Mg2LaNi9 in R-3m (+1% biaxial strain in the (0001) plane, other dimensions held) was studied in optB88-vdW (remark: doubtful), where its magnetic moment equals 0.16 μB per atom. CuBSi in P6$_3$/mmc, #194 was studied in LDA, where its density of states within about 0.2 eV of the Fermi level equals 0.158 states/eV per atom. Within PBE, Mn$_2$NBr in R$\bar{3}$m, #166 (remark: not the ground state) is found to have a density of 6.210 g/cm³, a mean distance to the nearest neighbour of 2.253 Å, a lattice constant a of 3.278 Å, a lattice constant c of 17.57 Å and a mean distance from the Br site to its 6 nearest neighbours of 2.844 Å. Within PBE+D3(BJ), ZrPtS4 in P2/m (-1.5% biaxial strain in the (100) plane) is found to have a volume of 19.4 Å³ per atom. Within PBE+rVV10L, ordered Sn$_{1.25}$Si$_{0.75}$C in Pm, #6 is found to have a density of states within about 0.4 eV of the Fermi level of 0.124 states/eV per atom. OsSbSe in P2$_1$/c, #14 (+2.4% biaxial strain in the (001) plane) was studied in PBEsol, where its hole mass (harmonic mean over directions) equals 0.974 m_e, its energy relative to the unstrained cell equals 22.50 meV/atom and its mean in-plane stress, positive in tension equals 7.462 GPa. LaMn4Al8 in I4/mmm was studied in PBEsol, where its density of states within about 0.4 eV of the Fermi level equals 0.714 states/eV per atom, its spin polarisation near the Fermi level equals -16.02 % and its largest spin moment on one atom equals 2.169 μB. ordered Ga$_{0.5}$Al$_{0.5}$N in P3m1, #156 (+1.5% biaxial strain in the (0001) plane) was studied in PET-OMat-S (machine-learned potential), where its energy relative to the unstrained cell equals 6.406 meV/atom and its mean in-plane stress, positive in tension equals 5.993 GPa. Within PBEsol, Mo2Ru in Fm-3m (at 3 GPa) is found to have a density of states within about 0.2 eV of the Fermi level of 1.060 states/eV per atom and a mean Fermi velocity of 4.513 10⁵ m/s. Within rSCAN, Y$_2$GaAl$_3$N$_6$ in P3m1, #156 is found to have a calculated smallest direct gap of 1.664 eV. YCo$_5$ in P6/mmm, #191 (-1.5% biaxial strain in the (10-10) plane) was studied in MACE-MPA-0 (machine-learned potential), where its energy relative to the unstrained cell equals 4.427 meV/atom and its mean in-plane stress, positive in tension equals -3.452 GPa. Within PBEsol, niobium dioxide (NbO$_2$) in I4$_1$/amd, #141 (remark: doubtful) is found to have a volume of 11.6 Å³ per atom. In the lab, NbO2 (I41/a) shows a volume of 11.69 Å³/atom (diffraction). Hf$_2$ZrTiO$_8$ in Pmm2, #25 was studied in PBEsol, where its volume equals 10.7 Å³ per atom. Within PET-OMat-S (machine-learned potential), CdZn$_2$S$_3$ in P3m1, #156 (+1.6% biaxial strain in the (0001) plane, other dimensions held) is found to have an energy relative to the unstrained cell of 4.855 meV/atom and a mean in-plane stress, positive in tension of 2.118 GPa. Heusler FeCo$_2$In in Fm$\bar{3}$m, #225 (at 3 GPa) was studied in PBEsol (remark: without LO-TO splitting), where its highest zone-center phonon equals 253 cm⁻¹. Within vdW-DF, VWO$_5$ in I4mm, #107 is found to have a formation energy of -2.28 eV per atom. In$_6$PNAs$_4$ in Pmm2, #25 (+2.4% biaxial strain in the (001) plane, other dimensions held) was studied in PET-OMat-S (machine-learned potential), where its energy relative to the unstrained cell equals 11.01 meV/atom and its mean in-plane stress, positive in tension equals 2.631 GPa. Within PBE, dichromium carbide (Cr$_2$C) in P$\bar{3}$1m, #162 is found to have a volume of 9.9 Å³ per atom. SiO2 in P6322 was studied in PBE0, where its calculated band gap equals 8.01 eV. As measured, SiO2 (quartz, P3121) has a band gap of 9.0 eV (approximate). ordered In$_{0.5}$Ga$_{0.5}$N in P6$_3$mc, #186 was studied in GFN1-xTB (tight binding), where its volume equals 13.9 Å³ per atom. Within PBEsol, Li$_2$Ga in Cmcm, #63 (+1% biaxial strain in the (010) plane) is found to have a volume of 15.5 Å³ per atom. When unstrained Li2Ga (Cmcm) is measured, the volume is 15.83 Å³/atom (diffraction). PtZn in P6$_3$/mmc, #194 (on the lattice of PtSn) was studied in PBEsol, where its mean Fermi velocity equals 4.410 10⁵ m/s. LiInHf$_2$O$_6$ in R3, #146 (+2% uniaxial strain along [0001]) was studied in PBEsol, where its lattice constant a equals 5.357 Å, its lattice constant c equals 14.73 Å, its density equals 7.821 g/cm³, its mean distance to the nearest neighbour equals 2.041 Å, its shortest distance from O to its first shell of neighbours equals 2.020 Å and its longest distance from O to its first shell of neighbours equals 2.250 Å. Within PBE+D3(BJ), ordered MoS$_{1.5}$Se$_{0.5}$ in Pmn2$_1$, #31 (+3% biaxial strain in the (010) plane, other dimensions held) is found to have a calculated band gap of 0.34 eV. In the lab, MoS1.5Se0.5 (alloy, P63/mmc) shows an optical gap of 1.79 eV (1 layer, photoluminescence).